According to MACE-MPA-0 (machine-learned potential), TaNi2Al5 in I4/mmm, #139 has an elastic constant C44 of 102.1 GPa, a Poisson's ratio (Hill average) of 0.267, a longitudinal speed of sound in a polycrystal of 6.355 km/s, a transverse speed of sound in a polycrystal of 3.583 km/s and an elastic Debye temperature of 492.9 K.

According to r²SCAN, MgVF6 in C2/m, #12 (C2/m order with 100% unlike pairs) has a volume of 13.0 Å³/atom.

According to MACE-MPA-0 (machine-learned potential), Co2In in C2/m has a bulk modulus of 119 GPa.

According to PBEsol, CoRuCu10 in Pm, #6 has a density of states within about 0.4 eV of the Fermi level of 0.661 states/eV per atom, a spin polarisation near the Fermi level of -16.95 % and an energy relative to the Cm order of -2.034 meV/atom.

According to BEEF-vdW, N-Nb2O5 in C2/m, #12 (-1.2% biaxial strain in the (001) plane) has a mean electron effective mass of 0.74 m_e. As measured, unstrained Nb2O5 (phase not stated) has an electron mass of 3 m_e (density-of-states).

At the vdW-DF-cx level, SbCl5 in P6_3/mmc, #194 shows a mean electron effective mass of 0.56 m_e.

According to SCAN+rVV10, Pb7SSe5Te in R3m, #160 (remark: doubtful: it includes the strain energy of another functional's geometry) has a formation energy of -0.54 eV/atom.

At the r²SCAN+rVV10 level, FePt3 in I4/mmm (+1.5% biaxial strain in the (001) plane, other dimensions held) shows a net magnetic moment of 1.08 μB/atom. In the lab, unstrained Fe0.25Pt0.75 (alloy, Fm-3m) shows a saturation moment per atom of 0.94 μB (4.2 K, magnetization).

According to r²SCAN, LaLuV2O8 in I-4m2, #119 (-2.4% biaxial strain in the (100) plane) has a mean electron effective mass of 1.20 m_e.

At the PBEsol+U level, K6Fe2O5 in Cm, #8 (+0.8% uniaxial strain along [001]) (remark: doubtful: the result may owe much to the strain of another method's geometry) shows a largest spin moment on one atom of 3.584 μB.

According to PET-OMat-S+D3(BJ) (machine-learned potential), ordered Mg2SeI1.5Br0.5 in Cm, #8 has a shear modulus (Hill average) of 15.27 GPa, a Young's modulus (Hill average) of 38.56 GPa and a Poisson's ratio (Hill average) of 0.262.

At the vdW-DF-cx level, Lu2IrCo in P4/mmm, #123 (at 2.5 GPa) shows a net magnetic moment of 0.08 μB/atom.

According to rev-vdW-DF2, GeS2 in P6_3/mmc, #194 has a formation energy of -0.02 eV/atom. Measurements on GeS2 (phase not stated) find a formation enthalpy of -125.4 kJ/mol (298 K).

According to HSE06, BaNiCl6 in R-3m, #166 (at 1 GPa) has a computed band gap of 0.96 eV.

According to PET-OMAD-S+D3(BJ) (machine-learned potential), AgH4WNSe4 in I-4, #82 has a lowest optical phonon at the zone centre (negative if imaginary) of -195.0 cm⁻¹.

At the r²SCAN level, CoAuCuBi3 in P-3m1, #164 shows a volume of 21.8 Å³/atom.

According to r²SCAN, ZrInSn in Cmcm, #63 has a computed band gap of 0.00 eV.

According to PBEsol+D3(BJ), Ca2SnO4 in Pbam (+3% biaxial strain in the (010) plane, other dimensions held) (remark: doubtful) has a hole mass (harmonic mean over directions) of 1.984 m_e.

At the r²SCAN level, Pb4SnSe2Te3 in R-3m, #166 (+2.25% biaxial strain in the (0001) plane) shows an energy relative to the unstrained cell of 6.525 meV/atom and a mean in-plane stress, positive in tension of 1.426 GPa.

According to PBEsol+DMFT, CuAsSe4 in C2/m, #12 (+1.8% shear strain between [100] and [010]) has a largest lasting moment of a d shell in the paramagnet of 0.014 μB, a largest instantaneous moment of a d shell of 0.475 μB and a mass enhancement of the quasiparticles of 1.004.

At the HSE06 level, KAlSe2 in I4/mcm (+2.4% biaxial strain in the (001) plane) shows a computed band gap of 3.84 eV.

At the r²SCAN level, Ta3Au3Zn3Al2Ga in P-1, #2 shows a density of 12.67 g/cm³, a mean distance to the nearest neighbour of 2.746 Å, a lattice constant a of 5.775 Å, a lattice constant b of 8.620 Å, a lattice constant c of 9.070 Å and a mean distance from the Ta site to its 12 nearest neighbours of 2.824 Å.

According to PBEsol, YMnCoGe2 in I-4m2, #119 has a density of states within about 0.2 eV of the Fermi level of 0.969 states/eV per atom, a spin polarisation near the Fermi level of -40.89 %, a largest spin moment on one atom of 2.315 μB, a magnetocrystalline anisotropy (positive for an easy axis) of 0.032 meV/atom, a magnetocrystalline anisotropy per volume (positive for an easy axis) of 0.321 MJ/m³ and an orbital moment of the most magnetic element of 0.013 μB.

According to PBEsol, Hf3VFe8 in R3m, #160 (remark: doubtful) has a net magnetic moment of 0.91 μB/atom.

At the SCC-DFTB+LJ (tight binding) level, C8H4N2 in P21/c (at 1 GPa) shows a computed band gap of 4.00 eV.

At the LDA level, Au3In2 in R-3m, #166 shows a volume of 20.9 Å³/atom.

At the r²SCAN level, MnFeCo3Ni3 in C2/m (remark: doubtful) shows a shear modulus (Hill average) of 79.55 GPa, a Young's modulus (Hill average) of 208.6 GPa, a Poisson's ratio (Hill average) of 0.311, a longitudinal speed of sound in a polycrystal of 5.802 km/s, a transverse speed of sound in a polycrystal of 3.039 km/s and an elastic Debye temperature of 452.7 K.

At the Stillinger-Weber (force field) level, Hg2Zn5Te7 in I-4m2, #119 shows a shear modulus (Hill average) of 18.07 GPa, a Young's modulus (Hill average) of 48.24 GPa, an elastic constant C11 of 77.22 GPa, an elastic constant C12 of 31.66 GPa, an elastic constant C13 of 38.39 GPa and an elastic constant C33 of 67.35 GPa.

At the M06 level, NbIrPb in F-43m, #216 shows a computed band gap of 1.98 eV.

At the PBEsol level, FeCoPtNi in P2/m, #10 (-1% biaxial strain in the (100) plane) shows a volume of 11.8 Å³/atom.

According to LDA, Ge4Si5C3 in Cm, #8 has a density of states within about 0.4 eV of the Fermi level of 0.289 states/eV per atom.

At the LDA level, SrNi2Sb2 in I4/mmm, #139 shows a volume of 19.9 Å³/atom.